## rhombohedral YIn3N4 in R3m
r2SCAN meta-GGA results
enthalpy of formation: -0.5 eV/atom

## orthorhombic Ba2SrGe2 in Pnma
r2SCAN meta-GGA results
enthalpy of formation: -0.6 eV/atom

## tetragonal Fe5GaGe2 in I4/mmm
r2SCAN meta-GGA results
enthalpy of formation: 0.0 eV/atom

## Lu2RuO6 in P212121
r2SCAN meta-GGA results
enthalpy of formation: -2.6 eV/atom

## triclinic Cr5VO10 in P-1
r2SCAN+U results
enthalpy of formation: -2.3 eV/atom

## orthorhombic YNiHfN3 in Imm2
r2SCAN meta-GGA results
enthalpy of formation: -1.4 eV/atom

## BaLaCu2O4 in Pmma
PBE0 results
enthalpy of formation: -2.1 eV/atom

## orthorhombic K5HfO3N in Pbca
r2SCAN+rVV10 results
enthalpy of formation: -1.6 eV/atom

## BiCuVO6 in P-1
r2SCAN+rVV10 results
enthalpy of formation: -1.5 eV/atom

## Bi2PN in P1
r2SCAN+rVV10 results
enthalpy of formation: -0.1 eV/atom

## orthorhombic Li2Fe3N3 in Cmcm
r2SCAN meta-GGA results
enthalpy of formation: -0.3 eV/atom

## orthorhombic InZrTaN4 in Pnma
r2SCAN meta-GGA results
enthalpy of formation: -0.9 eV/atom

## Hg2ZnO2 in C2
r2SCAN meta-GGA results
enthalpy of formation: -0.8 eV/atom

## Fe2Si4O11 in P-1
r2SCAN+U+rVV10 results
enthalpy of formation: -2.6 eV/atom

## PdCu2Sb2 in P1
r2SCAN+rVV10 results
enthalpy of formation: -0.2 eV/atom

## ZnPtCrO3 in P3m1
r2SCAN+U results
enthalpy of formation: -1.6 eV/atom

## MoGeBi in P-4m2
r2SCAN+rVV10 results
enthalpy of formation: 0.0 eV/atom

## monoclinic ZnInGaS4 in P2_1/m
r2SCAN+rVV10 results
enthalpy of formation: -0.9 eV/atom

## trigonal Sr4Sb2O9 in P321
r2SCAN meta-GGA results
enthalpy of formation: -2.5 eV/atom

## orthorhombic Hf2Ni5N in Cmcm
r2SCAN meta-GGA results
enthalpy of formation: -0.4 eV/atom

## triclinic NiSc2O4 in P-1
r2SCAN+U results
enthalpy of formation: -3.1 eV/atom

## hexagonal Sc6ReAs2 in P-62m
r2SCAN meta-GGA results
enthalpy of formation: -0.8 eV/atom

## rhombohedral HfVZn2 in R-3m
r2SCAN meta-GGA results
enthalpy of formation: -0.2 eV/atom

## monoclinic CaV2O6 (calcium metavanadate) in C2/m
r2SCAN+rVV10 results
enthalpy of formation: -2.9 eV/atom
observed: formation enthalpy -2329 kJ/mol (298 K, Kubaschewski's thermochemical tables)